Calculated properties

| formula | symmetry | system | functional | calculated bandgap [eV] | measured |
|---|---|---|---|---|---|
| Bi2Te3 | R-3m | - | GW (G₀W₀@PBE) | 0.48 | band gap = 0.14 eV (rhombohedral, ceramic, 300 K, FTIR optical absorption) |
| ZrHf2TaSi8 | C222 | lattice parameters set to ZrTi2TaSi8 values | WC | 0.00 | - |